Calculated properties

PBEsol run on CaCuO2 (P4/mmm) (remark: without LO-TO splitting) finished: ω_max(Γ) = 601 cm-1; vs lab value: CaCuO2 (infinite-layer, P4/mmm): highest zone-centre phonon = 573 cm⁻¹ (film, 300 K, infrared reflectivity)
PBEsol run on trigonal O6PbRaS (P312) (remark: without LO-TO splitting) finished: ω_max(Γ) = 688 cm-1
PBEsol run on rhombohedral BiP2RbZn4 (R-3m), with the lattice vectors of RbCd4P2Bi (remark: without LO-TO splitting) finished: ω_max(Γ) = 286 cm-1
PET-OMAD-S (machine-learned potential) run on monoclinic AuBr2ClNa4 (P2/m) (remark: without LO-TO splitting) finished: ω_max(Γ) = 211 cm-1
SevenNet-0 (machine-learned potential) run on rutile NbO2, at 2.5 GPa (remark: without LO-TO splitting) finished: ω_max(Γ) = 621 cm-1
PBEsol run on tetragonal Ga3LaPt (I4mm) (remark: without LO-TO splitting) finished: ω_max(Γ) = 224 cm-1
MACE-MPA-0 (machine-learned potential) run on tetragonal AgPtW (P4/nmm) (remark: without LO-TO splitting) finished: ω_max(Γ) = 162 cm-1
r²SCAN run on cubic BiIn4Pd4Sb3 (P-43m) (remark: without LO-TO splitting) finished: ω_max(Γ) = 161 cm-1
rVV10 run on trigonal S2Se3Sn3Te (P3m1) (remark: without LO-TO splitting) finished: ω_max(Γ) = 288 cm-1
r²SCAN run on Mg2Zn3S2Se3 (R3m) (remark: without LO-TO splitting) finished: ω_max(Γ) = 381 cm-1
PBEsol run on orthorhombic Cu2O3 (Fdd2) (remark: without LO-TO splitting) finished: ω_max(Γ) = 625 cm-1
EAM (force field) run on TaPtCu4 (F-43m) (remark: without LO-TO splitting) finished: ω_max(Γ) = 407 cm-1
PBEsol run on In3GaAl2P6 (P-4m2) (remark: without LO-TO splitting) finished: ω_max(Γ) = 436 cm-1
SevenNet-l3i5+D3(BJ) (machine-learned potential) run on CdBe3S3Se (Pmm2) (remark: without LO-TO splitting) finished: ω_max(Γ) = 621 cm-1
PBEsol run on rhombohedral F6NiSr (R-3m), -1.5% isotropic strain within the (11-20) plane (remark: without LO-TO splitting) finished: ω_max(Γ) = 627 cm-1
r²SCAN run on orthorhombic B2CoMn2 (Cmmm) (remark: without LO-TO splitting) finished: ω_max(Γ) = 837 cm-1